Calculated properties

Q: What does r2SCAN+D3(BJ) give for orthorhombic As2SSc3 in Immm (at 10 GPa)?
A: The average volume per atom is 17.7 A^3/atom.

Q: What does HSE give for orthorhombic Au8NbV in Cmmm?
A: The heat of formation is -0.10 eV/atom.

Task: estimate the DFT-LDA result for tetragonal Cd3SnTe4 in I-42m (on the lattice of Zn3SnTe4).
Answer: computed direct band gap 1.028 eV

Q: What does GGA-PBEsol give for CdCu6Si in P-6m2?
A: The density of electronic states g(E) within roughly 0.2 eV on either side of the Fermi level is 0.312 states/eV per atom.

Q: What does GGA-PBEsol give for tetragonal zinc germanate in I-42m (on the lattice of Zn2SiO4)?
A: The computed electronic band gap is 2.11 eV.
In the lab, unstrained Zn2GeO4 (R-3) shows a band gap of 4.9 eV (300 K).

Q: What does r²SCAN give for tetragonal ordered Mg0.2Zn0.8S in I-4m2 (remark: without LO-TO splitting)?
A: The highest-frequency Γ mode without LO–TO splitting is 411 cm^-1.

Task: estimate the GGA-PBEsol result for rhombohedral ordered Sc0.2In0.6Al0.2N in R3m.
Answer: Debye characteristic temperature from elastic data 425.2 K

Q: What does r²SCAN give for tetragonal AlHfNaO4 in I-4 (remark: doubtful)?
A: The direction-averaged hole mass mh (harmonic mean) is 3.870 m_e.

Q: What does r2SCAN+SOC give for rhombohedral ordered In0.2Ga0.6Al0.2Sb in R3m (-2% biaxial strain in the (0001) plane)?
A: The energy relative to the unstrained structure is 8.939 meV/atom and the average in-plane stress (σxx + σyy)/2 (tensile > 0) is -2.448 GPa.

Q: What does PET-OMat-S (machine-learned potential) give for rhombohedral Al2H3Rb3Sb3Sc in R3?
A: The bulk modulus B0 is 22 GPa.

Task: estimate the DFT-LDA result for hexagonal BiInO2 in P63/mmc.
Answer: heat of formation -1.37 eV/atom

Task: estimate the SevenNet-0 (machine-learned potential) result for tetragonal CoNbSi2Ti in I-4m2 (at 2.5 GPa).
Answer: average volume per atom 14.9 A^3/atom

Task: estimate the r²SCAN result for SrLuO4 in Cm.
Answer: bulk modulus B0 92 GPa

Task: estimate the GGA-PBEsol result for orthorhombic Fe2IrPb4RuSr2 in C222.
Answer: total magnetic moment per atom 0.47 Bohr magnetons per atom

Q: What does WC give for ZnSc3Ru2 in P4/mmm?
A: The density of electronic states g(E) within roughly 0.2 eV on either side of the Fermi level is 0.635 states/eV per atom.

Task: estimate the GGA-PBEsol result for K2PdH6 in Fm-3m.
Answer: heat of formation -0.29 eV/atom

Task: estimate the PET-MAD-S 1.6 (machine-learned potential) result for ScAuPb in F-43m.
Answer: lowest zone-center optical phonon frequency (negative if imaginary) 129.0 cm^-1

Task: estimate the HSE12s result for cubic CdLa3O in Pm-3m (+1% uniaxial strain along [110]).
Answer: energy relative to the unstrained structure 0.805 meV/atom and longitudinal stress in uniaxial tension (+) or compression (−) 0.962 GPa

Q: What does GFN1-xTB (tight binding) give for rhombohedral ordered In0.25Ga0.75P0.75Sb0.25 in R3m?
A: The isotropic shear modulus μ (Hill approximation) is 28.00 GPa, the Hill-averaged Young's modulus is 73.81 GPa, the elastic tensor component C11 is 106.6 GPa, the elastic tensor component C12 is 53.29 GPa, the elastic tensor component C13 is 40.17 GPa and the elastic tensor component C33 is 128.3 GPa.

Task: estimate the r²SCAN result for SrMgC2O6 in R-3 (remark: without LO-TO splitting).
Answer: highest-frequency Γ mode without LO–TO splitting 1455 cm^-1

Q: What does HSE give for tetragonal Ag2Cu in P4/mmm?
A: The density of electronic states g(E) within roughly 0.2 eV on either side of the Fermi level is 0.233 states/eV per atom.

Task: estimate the r²SCAN result for spinel zinc gallate (at 3 GPa).
Answer: directionally averaged lattice thermal conductivity κL at 300 K 29.12 W/(m K) and average lattice thermal conductivity of the isotopically pure crystal at 300 K 29.67 W/(m K)
In the lab, ZnGa2O4 (Fd-3m) at ambient pressure shows a thermal conductivity of 22.1 W/(m K) (single crystal, 295 K, laser flash diffusivity).

Q: What does GAM give for rhombohedral PdTeY2 in R-3m?
A: The density of electronic states g(E) within roughly 0.2 eV on either side of the Fermi level is 0.688 states/eV per atom, the average Fermi velocity is 3.388 10⁵ m/s, the Drude plasma energy ħω_p averaged over directions is 2.963 eV, the ħω_p,ab is 2.790 eV, the ωp ∥ c is 3.281 eV and the directionally averaged resistivity–mean free path product is 23.13 10⁻¹⁶ Ω m².

Task: estimate the GGA-PBEsol result for cubic AuPSr2 in Fm-3m.
Answer: computed electronic band gap 0.49 eV